First-principles data

Co4PdNi (P3m1, No. 156), (11-20) facet, 5.1 Å thick film; HSE06 (remark: doubtful: the run may have ended in a false, metastable or unconverged electronic or spin state); work function φ: 4.39 eV
LiMgN (F-43m), (110) surface, 5.3 Å film; TASK; electron affinity: 1.50 eV
barium aluminum sulfide (P4/nbm, No. 125), neutral S-site vacancy, 28-atom simulation cell, with respect to the elemental phases; HSE06; energy of formation: 3.83 eV
1T-palladium diselenide (P-3m1, No. 164), (11-20) facet, 9.4 Å thick film; PET-OMat-S (machine-learned potential); surface formation energy: 0.61 J/m^2
cobalt metal (P6/mmm, No. 191), (10-10) facet, 11.2 Å thick film; MEAM (force field); surface formation energy: 1.81 J/m^2; vs measured: Co (phase not stated): mean surface energy = 2.282 J/m² (high temperature, printed temperature unit doubtful)
In3Al2N3P2 (Cm), Pb substituting for In (site 2 of 3), 1 in 9; r²SCAN; substitutional energy: 2.05 eV
gallium monosulfide (Pnnm, No. 58); HISS; theoretical min. direct gap: 3.206 eV; vs measured: GaS (P63/mmc): smallest direct gap = 2.79 eV (powder, diffuse reflectance)
TaTi2O6 (P-31m), (11-20) surface, 9.9 Å film; r²SCAN; largest on-site spin moment: 0.640 Bohr magnetons
Ti3RuZn2 (P4/mmm), (101) surface, 8.8 Å film; HISS; work function φ: 3.78 eV
MgIn2Bi (P4/mmm, No. 123); r²SCAN+D4+SOC (remark: doubtful); DOS within ~0.4 eV of EF: 0.416 states/eV per atom
spinel dimagnesium silicate, Au dopant on a Si site, 1-in-8 replacement; HSE06; theoretical width of the largest electronic gap close to EF: 3.674 eV; theoretical energy gap between occupied and unoccupied states: 2.284 eV; net spin magnetisation per cell: 3 Bohr magnetons; largest on-site spin moment: 1.030 Bohr magnetons; vs measured: undoped Mg2SiO4 (Pnma): optical gap = 8.4 eV (optical absorption and reflectivity)
BeCdSi2As4 (I-4, No. 82), Al dopant on a Cd site, 1-in-4 replacement; PET-OMAD-S (machine-learned potential); substitutional energy: -0.48 eV
Ta2VRu5 (Pbam, No. 55); PET-OMat-S (machine-learned potential); incompressibility: 255 GPa
BaCa3Pd2O6 (C2, No. 5); MACE-MPA-0 (machine-learned potential) (remark: doubtful: the cell and its end members may not have kept one structure); energy of mixing ΔE_mix (reference states: Ba2PdO3 and Ca2PdO3, both in space group Immm): 43.66 meV per atom
MgY4AuZn2 (R-3m, No. 166), Ag dopant on a Mg site, 1-in-4 replacement; HSE06; DOS within ~0.4 eV of EF: 0.575 states/eV per atom
Co4Cu5AgAl4 (P-1, No. 2); r²SCAN (remark: doubtful: the cell and its end members may not have kept one structure); energy of mixing ΔE_mix (reference states: Co2Ag3Al2 and Co2Cu3Al2, both in space group C2/m): 13.16 meV per atom
CaCoNiGe2 (I-4m2), (100) surface, 7.9 Å film; MVS; net magnetic moment μ: 0.23 μB/atom
lanthanum lutetium oxide (P3m1, No. 156), (11-20) facet, 5.6 Å thick film; AM05; ionization potential (IP): 3.70 eV
Fe7Ni (P4/mmm, No. 123); r²SCAN; DOS within ~0.4 eV of EF: 0.837 states/eV per atom; spin polarization near the Fermi level: -65.55 %; largest on-site spin moment: 2.658 Bohr magnetons
RhPd2Cu5 (Fmmm, No. 69), Pt dopant on a Rh site, 1-in-4 replacement; r²SCAN; DOS within ~0.4 eV of EF: 0.809 states/eV per atom
Mg5Au3 (I4/mcm, No. 140); r²SCAN-L; theoretical band gap: 0.00 eV
CaLa4Zn5 (P4/mmm), (110) surface, 5.2 Å film; r²SCAN; work function φ: 2.81 eV
ZrS3 (P21/m), Zn substituting for Zr, 1 in 8; rVV10; substitutional energy: 5.49 eV
Ga2AlN2As (Imm2, No. 44), In dopant on an Al site, 1-in-5 replacement; r²SCAN; DOS within ~0.4 eV of EF: 0.073 states/eV per atom